Computed values

AlCu (R-3m); PET-MAD-S 1.6 (machine-learned potential); V/N: 13.4 A^3/atom [experimental value: AlCu (C2/m): volume = 14.03 Å³/atom (diffraction)]